Computed values

Rh5Pt4(001) in I4/mmm, No. 139 (3.8 Å film) was studied in DFT-HSE06, where its D(E) averaged from about 0.2 eV below to about 0.2 eV above EF equals 1.070 states/eV per atom.
Within DFT-PBEsol, the (010) surface of Sc5AlN6 in Cmmm (6.6 Å film) is found to have an E_vac − E_VBM of 3.28 eV.
Within DFT-HSE06, RbCoBiCl6 in P312 is found to have a largest on-site spin moment of 2.739 Bohr magnetons.
Within rMS-RPBEl, an In-for-Au substitution in BaMgAu2Ga in I-4m2, No. 119 (1 in 10) is found to have a D(E) averaged from about 0.4 eV below to about 0.4 eV above EF of 0.530 states/eV per atom.
Within DFT-r2SCAN, a neutral O vacancy (3-fold site) in SrTa2Nb2O6 in P4/mmm (33-atom cell, from the pure elements) is found to have a ΔEf of 6.44 eV.
MoWSi3C5 in Cm was studied in DFT (LDA) (remark: doubtful: it includes the strain energy of another functional's geometry), where its mixing enthalpy with respect to Imm2 W2Si3C5 and Imm2 Mo2Si3C5 equals -0.061 meV atom⁻¹.
MoNi5(100) in Cmmm, No. 65 (3.6 Å film) was studied in DFT-HSE06, where its calculated band gap equals 0.00 eV.
Within HISS+SOC, skippenite (Bi2Se2Te) in R-3m, No. 166 (remark: doubtful) is found to have a calculated electronic gap between occupied and empty levels of 0.337 eV.
Within r2SCAN+SOC, the neutral Ir vacancy in ZrTaIr2 in P4/mmm, No. 123 (32-atom cell, from the pure elements) (remark: doubtful: it includes the strain energy of another functional's geometry) is found to have a ΔEf of 2.54 eV.
Within DFT-PBEsol, In5Sn2Bi4 in P2/m is found to have a D(E) averaged from about 0.4 eV below to about 0.4 eV above EF of 0.502 states/eV per atom.
Within rVV10, Al substituting for Zn (12-fold site) in Zr3Zn3N in Fd-3m (1 in 12) (remark: doubtful: it includes the strain energy of another functional's geometry) is found to have a substitution energy E_sub of -0.43 eV.
Within DFT-r2SCAN, a S-for-As substitution in SrAuAs in P6_3/mmc, No. 194 (1 in 8) is found to have a substitution energy E_sub of 0.17 eV.
Within DFT-HSE06, ordered Hg0.875Zn0.125Te in Amm2, No. 38 is found to have a calculated electronic gap between occupied and empty levels of 0.117 eV.
A (11-20)-cut slab of LiCeCu2P2 (about 8 Å thick) was studied in DFT-HSE06 (remark: doubtful), where its calculated band gap equals 0.34 eV.
Within DFT (LDA), LaIrAl2(11-20) in R3m, No. 160 (10.9 Å film) is found to have a work function Φ of 3.97 eV.
Pd5CuIn4 in P4/mmm, No. 123 was studied in DFT-r2SCAN, where its a-axis length equals 3.229 Å, its unit-cell parameter c equals 15.89 Å, its density equals 10.57 g cm⁻³, its average nearest-neighbor distance equals 2.767 Å and its shortest nearest-neighbor distance equals 2.674 Å.
A Hg-for-In substitution in ordered In0.5Ga0.5P in R-3m, No. 166 (1 in 8) was studied in DFT-HSE06, where its calculated widest gap in the density of states around EF equals 0.305 eV and its calculated electronic gap between occupied and empty levels equals 0.000 eV. Experimentally, undoped In0.5Ga0.5P (alloy, F-43m) has a band gap of 1.9 eV (295 K).
Within optB88-vdW, a Bi-for-Te substitution in 1T-SiTe2 (1 in 36) (remark: doubtful: it includes the strain energy of another functional's geometry) is found to have a substitution energy E_sub of 0.54 eV.
Within DFT-PBEsol, Cs2AgVS4 in Fddd, No. 70 is found to have an a-axis length of 5.720 Å, a lattice parameter b of 13.95 Å and a unit-cell parameter c of 23.97 Å. In the lab, it shows a = 5.846, b = 13.943, c = 24.241 Å (on the paper's own axes).
Within N12, a Cd-for-Zn substitution (site 1 of 3) in SrZn11 in I4_1/amd, No. 141 (1 in 22) is found to have a D(E) averaged from about 0.4 eV below to about 0.4 eV above EF of 0.203 states/eV per atom.
A Se-for-Cl substitution (2-fold site) in CsSrCl3 in P4/mbm, No. 127 (1 in 18) was studied in DFT-PBEsol, where its substitution energy E_sub equals 3.35 eV.
A Na-for-Ti substitution in L12 TiAl3 in Pm-3m, No. 221 (1 in 8) was studied in DFT-r2SCAN, where its a-axis length equals 3.977 Å, its ⟨d⟩ from the doped site to its 12 NNs equals 2.853 Å and its change in cell volume per atom equals 1.560 %.
Within DFT-PBEsol, a La-for-W substitution in delta-WN in P-6m2, No. 187 (1 in 18) is found to have a substitution energy E_sub of -0.01 eV.
Within HISS, a neutral Mg-on-Ge antisite in SrMgZn2Ge2 in P-3m1 (24-atom cell) is found to have a D(E) averaged from about 0.4 eV below to about 0.4 eV above EF of 0.207 states/eV per atom.
An As-for-Pb substitution (site 1 of 2) in Pb3O4 in Pbam, No. 55 (1 in 12) was studied in DFT-HSE06 (remark: doubtful: it includes the strain energy of another functional's geometry), where its substitution energy E_sub equals -0.44 eV.
Sn3Sb2As in I4/mmm was studied in DFT-PBEsol (remark: without LO-TO splitting), where its highest-frequency Γ mode without LO–TO splitting equals 145 1/cm.
Within BEEF-vdW, the neutral Al vacancy (site 4 of 5) in InGaAl5P7 in R3m, No. 160 (42-atom cell, from the pure elements) (remark: doubtful: it includes the strain energy of another functional's geometry) is found to have a ΔEf of 4.94 eV.
Ti5MnRh4(110) in P4/mmm, No. 123 (8.4 Å film) was studied in DFT-PBEsol, where its work function Φ equals 4.45 eV.
Within DFT-HSE06, Ca2IrPdZn(100) in Imm2, No. 44 (4.2 Å film) is found to have a calculated band gap of 0.00 eV.
MnFe2Pt8 in C2/m was studied in DFT-PBEsol, where its average volume per atom equals 14.3 Å^3/atom.
Within DFT-PBEsol, the neutral P vacancy (site 4 of 5) in Ga3Al5P5As3 in Cm, No. 8 (32-atom cell) (remark: doubtful: the moment doesn't fit the electron count, so bands are partly filled on this k-mesh) is found to have a total magnetic moment per cell of 0.778 Bohr magnetons and a largest on-site spin moment of 0.073 Bohr magnetons.
The (010) surface of MoNiB2 in P21/m (9.1 Å film) was studied in DFT-r2SCAN, where its average nearest-neighbor distance equals 1.950 Å, its slab thickness between the outermost nuclei equals 7.739 Å and its shortest nearest-neighbor distance equals 1.699 Å.